crystal; space group; case; functional; remark; result; experimental value
Co4Cu3Ag; #187; -; DFT-LDA; -; "crystal density 9.889 g/cm3; mean nearest-neighbour distance 2.444 Å; a-axis length 4.971 Å; lattice parameter c 4.192 Å; average distance from Ag to its 12 nearest neighbors 2.530 Å; average distance from Cu to its 12 nearest neighbors 2.508 Å"; -
ordered Ta0.5Nb0.5P; #25; (010) slab, 14.9 Å slab; DFT (PBEsol); -; "mean nearest-neighbour distance 2.481 Å; slab thickness d between the centres of the outermost atoms 13.27 Å; shortest interatomic distance 2.380 Å"; -
rock-salt yttrium monobismuthide; -; neutral Y-site vacancy (V_Y), 32-atom supercell; DFT (PBE); -; DOS within ~0.4 eV of EF 0.294 states/eV per atom; -
Ir2Pb2O7 pyrochlore; -; neutral Ir-site vacancy (V_Ir), 44-atom supercell; DFT (PBEsol); doubtful: the moment doesn't fit the electron count, so bands are partly filled on this k-mesh; "net spin magnetisation per cell 2.778 μ_B; largest on-site spin moment 0.393 μ_B"; -
ordered Sn0.375Si0.125Ge0.5; #215; neutral Cu interstitial (Cu_i), 32-site supercell, all Δμ = 0 relative to the elemental phases; PET-OMat-S (machine-learned potential); -; E_form 1.15 eV; -
diamond cubic elemental silicon; -; -; HSE06 hybrid DFT; -; calculated VBM–CBM gap 1.17 eV; band gap 1.12 eV (298 K, undoped)
4H-Ge; P63/mmc; (10-10) surface, 10.4 Å film, hydrogen-capped; r2SCAN+D3(BJ); -; electron affinity (EA) 3.49 eV; -
ordered Ga0.5Al0.5N; -; (110)-oriented film, parent-cubic {100} orientation, thickness of about 10 Å, with replacement of the outermost aluminum by yttrium; DFT (PBEsol); -; "mean nearest-neighbour distance 2.043 Å; height difference Δz between the highest and lowest atoms 10.33 Å; first-neighbor distance from a substitutional site to the film's host atoms 2.136 Å"; -
ZrSnS3Se; P3m1; N substituting for Se, 1 in 4; DFT-LDA; -; "net spin magnetisation per cell 0.979 μ_B; largest on-site spin moment 0.732 μ_B"; -
HfNbO4; P-4m2; -; DFT (PBEsol); doubtful; DOS within ~0.4 eV of EF 0.516 states/eV per atom; -
nickelous oxide; #166; neutral native O interstitial (O_i), 28-atom host supercell, O-rich regime; DFT (PBE); -; E_form 1.71 eV; -
zirconium triselenide; #11; 2D form, 2-layer; r2SCAN+rVV10; -; electron affinity (EA) 4.95 eV; -
WMoSeTe3; #156; -; SCAN; -; "calculated widest band gap in the vicinity of the Fermi level 0.802 eV; calculated HOMO-LUMO energy gap ΔEHL 0.802 eV"; -
ordered Ga0.6Al0.4Sb; #160; (11-20) slab, 4.4 Å slab; SevenNet-0 (machine-learned potential); -; surface energy γ 0.32 J/m²; -
Cd3S2Se; P3m1; neutral Cd interstitial, 36-atom cell, from the pure elements; DFT (PBEsol); doubtful: it includes the strain energy of another functional's geometry; E_form 1.48 eV; -
AgCuNiSn; #216; (110) slab, 8.9 Å slab; DFT (PBE); -; DOS within ~0.2 eV of EF 0.462 states/eV per atom; -
TaW2Mo; #35; (010) slab, 6.8 Å slab; DFT (PBEsol); -; DOS within ~0.2 eV of EF 0.946 states/eV per atom; -
CsKS3; #36; -; DFT (PBEsol); -; "transverse sound velocity vt of the polycrystalline aggregate 1.722 km s⁻¹; θD from elastic constants 184.7 K"; -
Li2PdAl; #216; -; DFT (PBE); -; a-axis length 6.101 Å; a = 6.033 Å (diffraction)
Hf2ZrTiO8; #65; neutral O-site vacancy (V_O) (next to 2 Hf and 1 Zr), 24-site supercell, all Δμ = 0 relative to the elemental phases; r2SCAN meta-GGA; doubtful; E_form 7.21 eV; -
Cd3SSeTe; Cm; -; PET-MAD-S 1.6 (machine-learned potential); -; "arithmetic mean of the Voigt and Reuss shear moduli 14.01 GPa; Young's modulus (Voigt–Reuss–Hill average) 38.24 GPa"; -
anti-NiAs-type niobium(III) nitride; -; (10-10) slab, 10.3 Å slab; PBE+D2; doubtful: it includes the strain energy of another functional's geometry; surface energy γ 3.01 J/m²; -
Na2LiF3; #164; neutral F-site vacancy (V_F) (next to 3 Li and 3 Na), 24-atom supercell; DFT (PBE); doubtful; "net spin magnetisation per cell 0.125 μ_B; largest on-site spin moment 0.002 μ_B"; -
GaAl2B3N6; #8; neutral B-site vacancy (V_B) (site 3 of 3), 36-atom supercell; DFT (PBEsol); doubtful: the moment doesn't fit the electron count, so bands are partly filled on this k-mesh; "net spin magnetisation per cell 2.083 μ_B; largest on-site spin moment 0.497 μ_B"; -